Simulation summary

With PET-MAD-S 1.6 (machine-learned potential), we obtain for Hf3Ti2In (space group Cmmm) (at 3 GPa) (remark: without LO-TO splitting) a maximum zone-center phonon frequency (no LO-TO splitting) of 219 cm^-1.

With r²SCAN+D3(BJ), we obtain for CuC₄N₂H₄Cl₂ (space group C2/m) (at p = 3 GPa) (remark: without LO-TO splitting) a maximum zone-center phonon frequency (no LO-TO splitting) of 3259 cm^-1.

With PBEsol, we obtain for AgSr₂LaSe₄ (space group P2/m) (with the lattice vectors of NaSr₂LaSe₄) (remark: without LO-TO splitting) a maximum zone-center phonon frequency (no LO-TO splitting) of 169 cm^-1.

Calculations on Bi₄Se₃O₄ (space group Amm2) with SevenNet-0 (machine-learned potential) (remark: without LO-TO splitting) yield a maximum zone-center phonon frequency (no LO-TO splitting) of 374 cm^-1.

With PBEsol, we obtain for W₅Ti₃ (space group Pm) (remark: without LO-TO splitting) a maximum zone-center phonon frequency (no LO-TO splitting) of 319 cm^-1.

Calculations on YCuSnSe₂S (space group Cc) ((100)-plane biaxial strain: -1.2%) with PBEsol (remark: without LO-TO splitting) yield a maximum zone-center phonon frequency (no LO-TO splitting) of 273 cm^-1.

Calculations on KAlSeTe (space group I2₁2₁2₁) (with the lattice vectors of AgAlSeTe) with PBEsol (remark: without LO-TO splitting) yield a maximum zone-center phonon frequency (no LO-TO splitting) of 405 cm^-1.

Experiment gives unstrained In2S3 (beta, I41/amd) a highest zone-centre phonon of 368 cm⁻¹ (300 K, Raman). With MACE-MPA-0 (machine-learned potential), we obtain for indium sulphide (space group R-3c) ((11-20)-plane biaxial strain: -1%) (remark: without LO-TO splitting) a maximum zone-center phonon frequency (no LO-TO splitting) of 318 cm^-1.

Calculations on Cd₂GeS₄ (space group I-4) with PBEsol (remark: without LO-TO splitting) yield a maximum zone-center phonon frequency (no LO-TO splitting) of 378 cm^-1.

Calculations on YScPdCu (space group Amm2) with PET-OMat-S (machine-learned potential) (remark: without LO-TO splitting) yield a maximum zone-center phonon frequency (no LO-TO splitting) of 188 cm^-1.

Calculations on AlB2-type hafnium diboride ((10-10)-plane biaxial strain: +0.75%) with r²SCAN (remark: without LO-TO splitting) yield a maximum zone-center phonon frequency (no LO-TO splitting) of 818 cm^-1.

Calculations on CaAu₂GaGe (space group I4mm) with PET-OMat-S (machine-learned potential) (remark: without LO-TO splitting) yield a maximum zone-center phonon frequency (no LO-TO splitting) of 220 cm^-1.

With PBEsol, we obtain for Ag2HgSnS3Se (space group Cm) (remark: without LO-TO splitting) a maximum zone-center phonon frequency (no LO-TO splitting) of 321 cm^-1.

With r²SCAN, we obtain for YScO3 (space group Pnma) (remark: without LO-TO splitting) a maximum zone-center phonon frequency (no LO-TO splitting) of 667 cm^-1.

With MACE-MPA-0 (machine-learned potential), we obtain for MnAu5 (space group P-62m) (at 3 GPa) (remark: without LO-TO splitting) a maximum zone-center phonon frequency (no LO-TO splitting) of 154 cm^-1.

Calculations on hcp aluminum (space group P6₃/mmc) (+1.6% strain along [0001], no Poisson relaxation) with EAM (force field) (remark: without LO-TO splitting) yield a maximum zone-center phonon frequency (no LO-TO splitting) of 276 cm^-1.

With HSE06, we obtain for BaCu2Bi2 (space group P4/nmm) (remark: without LO-TO splitting) a maximum zone-center phonon frequency (no LO-TO splitting) of 151 cm^-1.

With PBEsol, we obtain for Ga2AsSb (space group P-4m2) (+1.5% biaxial strain in the (001) plane) (remark: without LO-TO splitting) a maximum zone-center phonon frequency (no LO-TO splitting) of 242 cm^-1.

With r²SCAN, we obtain for CuCdScS₃ (space group Cm) (remark: without LO-TO splitting) a maximum zone-center phonon frequency (no LO-TO splitting) of 374 cm^-1.

Measurements on unstrained PbO2 (P42/mnm) find a highest zone-centre phonon of 653 cm⁻¹ (Raman). Calculations on pyrite-type lead(IV) oxide (applied [110]–[001] shear of +1.5%) with PET-MAD-S 1.6+D3(BJ) (machine-learned potential) (remark: without LO-TO splitting) yield a maximum zone-center phonon frequency (no LO-TO splitting) of 554 cm^-1.

With rVV10, we obtain for indium monotelluride (space group R-3m) (remark: without LO-TO splitting) a maximum zone-center phonon frequency (no LO-TO splitting) of 191 cm^-1.

With PBEsol, we obtain for PdInSn (space group P42/mmc) (remark: without LO-TO splitting) a maximum zone-center phonon frequency (no LO-TO splitting) of 170 cm^-1.

Calculations on Mg₂Sn₂SSe₃ (space group Pmm2) with MACE-MPA-0 (machine-learned potential) (remark: without LO-TO splitting) yield a maximum zone-center phonon frequency (no LO-TO splitting) of 219 cm^-1.

Calculations on MnRhPtGa (space group F-43m) with PBEsol (remark: without LO-TO splitting) yield a maximum zone-center phonon frequency (no LO-TO splitting) of 238 cm^-1.